Simulation summary

Experiment gives Si3N4 (P63/m) a volume of 10.39 Å³/atom (150 K, diffraction). γ-Si3N4 in Fd-3m was studied in r²SCAN, where its volume equals 8.2 Å3/atom.

In2SbGaAlAs5 in Cm (ε_[001] = +3%, uniaxial) was studied in BEEF-vdW, where its volume equals 28.5 Å3/atom.